Computed values

ZnMgO$_{2}$ [P$\bar{4}$m2, No. 115], biaxial ε$_{∥}$ = -1.5%, (001) plane by PET-OMat-S (machine-learned potential) => E$_{strained}$ − E$_{unstrained}$ 2.072 meV per atom, mean in-plane stress σ$_{∥}$ (positive = tensile) -1.824 GPa
YCsSeTe [R3m, No. 160] by r²SCAN => electron effective mass 0.48 m_e
HgCa$_{2}$O$_{3}$ [R$\bar{3}$m, No. 166], keeping the Cd$_{2}$HgO$_{3}$ lattice by PBEsol => theoretical band gap 2.22 eV
SnCuNb$_{4}$ [I422, No. 97], keeping the Nb$_{4}$CuGa lattice by PBEsol => density of states within about 0.2 eV of the Fermi energy 0.732 states/eV per atom
Zn$_{3}$Cd$_{3}$S$_{2}$Se$_{4}$ [P3m1, No. 156] by HSE06 => lattice parameter a 4.113 Å, length of lattice vector c 20.38 Å, crystal density 5.081 g/cm³, avg. NN distance r$_{NN}$ 2.481 Å, minimum distance from Cd to its nearest neighbors 2.533 Å, maximum first-shell bond length around cadmium 2.656 Å
PdTi$_{2}$Si$_{2}$ [Immm, No. 71] by HSE06 => atomic volume 14.8 Å³/atom
ZnGa$_{2}$In [R$\bar{3}$m, No. 166], keeping the InGa$_{2}$Al lattice by BLYP => density of states within about 0.2 eV of the Fermi energy 0.413 states/eV per atom, mean Fermi velocity ⟨v$_{F}$⟩ 12.50 10⁵ m/s
Ag$_{4}$PdY [R3m, No. 160] by r2SCAN-L => atomic volume 19.2 Å³/atom
Cs$_{2}$TeI$_{4}$Cl$_{2}$ [I4/mmm, No. 139] by r²SCAN => crystal density 4.195 g/cm³, avg. NN distance r$_{NN}$ 3.068 Å, lattice parameter a 8.273 Å, length of lattice vector c 11.24 Å, average I nearest-neighbor distance 2.957 Å, average Cl nearest-neighbor distance 2.556 Å
Zn$_{2}$Mg$_{2}$CdSe$_{5}$ [R3m, No. 160] by r²SCAN => electron effective mass 0.15 m_e
InZn$_{3}$AgS$_{5}$ [P1, No. 1], pressurized to 2 GPa by optB88-vdW => theoretical minimum direct energy gap 1.284 eV
LaH$_{2}$Br [R$\bar{3}$m, No. 166], pressurized to 6 GPa by HSE06+D3 => theoretical minimum direct energy gap 3.652 eV
WNi3 [I4/mmm] by MACE-MPA-0 (machine-learned potential) (remark: without LO-TO splitting) => ω$_{max}$(Γ) 238 cm⁻¹
B$_{4}$N$_{2}$PAs [R3m, No. 160], +1.6% uniaxial strain parallel to [11$\bar{2}$0] by r²SCAN => E$_{strained}$ − E$_{unstrained}$ 1.977 meV per atom, uniaxial stress σ (positive in tension) 4.300 GPa
SnZn$_{2}$Te$_{2}$Se$_{2}$ [P2, No. 3] by AM05 => ω$_{max}$(Γ) of the simulation cell 222.7 cm⁻¹, ΔH$_{mix}$ relative to Zn$_{2}$SnSe$_{4}$ (P$\bar{4}$2m) and Zn$_{2}$SnTe$_{4}$ (P$\bar{4}$2m) 14.47 meV per atom
InTi$_{2}$N [R3m, No. 160] by PBEsol => formation enthalpy -1.20 eV per atom
MgTa2O6 [P42/mnm] by DD-RSH-CAM => theoretical band gap 5.52 eV; vs experimental value: optical gap 4.28 eV (at an unstated temperature, from the absorption edge in transmission, on a single crystal)
SrCa$_{2}$O$_{3}$ [P$\bar{3}$m1, No. 164] by PBEsol => low-frequency dielectric constant 16.9
AlNiRuSc [F$\bar{4}$3m, No. 216] by HSE06 => density of states within about 0.2 eV of the Fermi energy 0.135 states/eV per atom
CuPtNb$_{2}$ [I4/mmm, No. 139] by N12 => formation enthalpy -0.24 eV per atom
Zn$_{2}$BeSTe$_{2}$ [P6$_{3}$mc, No. 186] by PBEsol => elastic stiffness constant C$_{13}$ 32.97 GPa, elastic stiffness constant C$_{33}$ 131.7 GPa, elastic stiffness constant C$_{44}$ 23.55 GPa, Poisson's ratio (Voigt–Reuss–Hill average) 0.287, longitudinal acoustic velocity (polycrystalline average) 4.405 km/s, polycrystalline transverse sound velocity 2.408 km/s
NaCuSe [Cmcm] by r2SCAN+D3(BJ)-ATM => low-frequency dielectric constant 9.9
Cu$_{2}$ScLa [P4/mmm, No. 123] by r²SCAN => formation enthalpy -0.19 eV per atom
Cu$_{4}$Ca$_{4}$SbAs$_{3}$ [I4mm, No. 107], pressurized to 5 GPa by PBEsol => atomic volume 18.5 Å³/atom
Al$_{2}$Ga$_{2}$As$_{2}$PSb [P2, No. 3] by GFN1-xTB (tight binding) => polycrystalline shear modulus in the Voigt-Reuss-Hill approximation 27.10 GPa, Hill Young's modulus E$_{H}$ 71.23 GPa, ω$_{max}$(Γ) of the simulation cell 370.0 cm⁻¹, ΔH$_{mix}$ relative to Ga$_{2}$Al$_{2}$As$_{3}$Sb (Cmm2) and Ga$_{2}$Al$_{2}$P$_{3}$Sb (Cmm2) -7.969 meV per atom, Poisson's ratio (Voigt–Reuss–Hill average) 0.314, Vickers hardness H$_{V}$ from an empirical formula 4.091 GPa
AuAgBa$_{2}$ [P3m1, No. 156] by rSCAN => formation enthalpy -0.32 eV per atom
ZrHfCS [P$\bar{6}$m2, No. 187] by HSE06 => density of states within about 0.2 eV of the Fermi energy 0.158 states/eV per atom
WSc$_{2}$Ba$_{3}$O$_{9}$ [P$\bar{3}$m1, No. 164] by LDA => harmonic average of the effective mass of holes over crystal directions 1.181 m_e
Zr$_{2}$CO [R$\bar{3}$m, No. 166], +0.5% uniaxial strain parallel to [0001] by r²SCAN => mean transverse strain ε$_{trans}$ -0.133 %
GaInS$_{2}$Se [Cmc2$_{1}$, No. 36], -1.5% uniaxial strain parallel to [010] by LDA => wavenumber of the lowest-lying optical phonon at the Brillouin zone centre (negative if imaginary) 39.69 cm⁻¹
GaInSeTe [P3m1, No. 156], biaxial ε$_{∥}$ = -1.5%, (0001) plane by vdW-DF3-opt1 => atomic volume 29.1 Å³/atom
Y$_{2}$Si$_{2}$Se$_{7}$ [C2/m, No. 12] by r²SCAN => formation enthalpy -1.08 eV per atom